Computed values

When Cs2LiGaH4F2 (space group C2/m) ([001] axis strained uniaxially by +2%) is calculated with PBE+D4, the hole conductivity effective mass (directional harmonic mean) is 1.032 m₀.
When a nanosheet of ordered W0.5Mo0.5S2 is calculated with PBEsol, the EA is 4.0 eV.
We ran r2SCAN on YInAl2O6 (space group Cm) (remark: doubtful: it includes the strain energy of another functional's geometry) and found that its formation energy from the elements is -3.1 eV/atom.
When pyrite-type CdS2 (space group Pa-3) is calculated with PBE, the volume is 22 A^3/atom.
When MnCoPdNi (space group Pmmm) (ε_biax = -3% in the (100) plane, all other strains zero) is calculated with r2SCAN, the net spin moment is 1.7 μ_B/atom.
When a nanosheet of MoS3 (molybdenum(VI) sulfide) (uniaxial Δa/a_0 = -0.75%, with a the shortest lattice vector) is calculated with PBE (remark: doubtful: the cells may differ in a second way, such as a distortion that only some of them made, so their differences needn't come from the stated change), the EA is 5.4 eV.
When MoSTe (space group P-3m1) is calculated with SevenNet-l3i5+D3(BJ) (machine-learned potential), the volume is 21 A^3/atom.
We ran PBE+U on Tl3V5O14 (space group P31m) and found that its volume is 17 A^3/atom. When it is measured, the volume is 15.29 Å³/atom (296 K, diffraction).
When Ti6IrAu (space group Pm-3) (+3% strain along [001], no Poisson relaxation) is calculated with PBEsol, the near-Fermi-level density of states (DOS, window half-width ≈ 0.2 eV) is 1.267 states/eV per atom, the strain energy is 8.908 meV/atom and the uniaxial tensile stress (negative in compression) is 7.071 GPa.
We ran LDA on PbHgSe2 (space group P3m1) and found that its formation energy from the elements is -0.2 eV/atom.
When CuCo4AlSe8 (space group F-43m) ([111] axis strained uniaxially by -0.5%) is calculated with PBE, the volume is 19 A^3/atom.
We ran PET-OMat-S (machine-learned potential) on YbMg2Sb2 (space group P-3m1) (+0.75% biaxial strain in the (0001) plane) (remark: doubtful: it relaxed to a cell whose proportions differ from the given one's by over 8%; without LO-TO splitting) and found that its highest-frequency Γ mode without LO–TO splitting is 217 cm^-1.
We ran r2SCAN on ordered Ge2.5Sn0.5N4 (space group Pm) and found that its calculated E_gap is 2.1 eV.
We ran r2SCAN on NaO4I (space group I4_1/a) and found that its volume is 14 A^3/atom. In the lab, NaO4I (I41/a) shows a volume of 14.18 Å³/atom (diffraction).
When ZrH4 (space group C2/c) is calculated with rev-vdW-DF2, the shortest distance between zirconium and a neighbouring atom is 1.852 Å.
When HfOs (space group Pm-3m) is calculated with r2SCAN, the volume is 17 A^3/atom. Experiment gives HfOs (Pm-3m) a volume of 16.99 Å³/atom (diffraction).
We ran GW (G₀W₀@PBE) on ordered AlP0.5As0.5 (space group R3m) (-1% isotropic strain within the (0001) plane) and found that its calculated E_gap is 2.0 eV.
When Cd2Bi (space group P6/mmm) (in the unit cell of In2Bi) is calculated with PBE (remark: doubtful), the near-Fermi-level density of states (DOS, window half-width ≈ 0.2 eV) is 0.580 states/eV per atom.
When K2AgF4 (potassium tetrafluoroargentate(II)) (space group I4/mmm) (+1.5% isotropic strain within the (110) plane) is calculated with vdW-DF-C09, the volume is 17 A^3/atom. Experiment gives unstrained K2AgF4 (Cmce) a volume of 17.95 Å³/atom (200 K, diffraction).
We ran r2SCAN on LiRuP (space group P-62m) (remark: doubtful: it includes the strain energy of another functional's geometry) and found that its formation energy from the elements is -0.7 eV/atom.
We ran LDA on RuCo3NiSi10 (space group Cm) (P = 12 GPa) and found that its calculated E_gap is 0.0 eV.
When Hf2S (space group P63/mmc) (-1.6% biaxial strain in the (0001) plane) is calculated with PBE, the lattice parameter along the a axis is 3.332 Å, the lattice parameter c is 11.95 Å, the crystal density is 11.25 g/cc, the mean nearest-neighbour distance is 2.628 Å, the shortest S nearest-neighbour distance is 2.628 Å and the maximum first-shell S–neighbour separation r_max is 2.628 Å. When unstrained Hf2S (P63/mmc) is measured, a = 3.377, c = 11.851 Å (powder, X-ray diffraction) and the density is 11 g/cm³ (x-ray).
We ran GFN1-xTB (tight binding) on ordered Sn0.375Si0.125Ge0.5 (space group Amm2) ([001] axis strained uniaxially by +1.6%) and found that its volume is 26 A^3/atom.
When B19 TiPd is calculated with LDA, the calculated E_gap is 0.0 eV.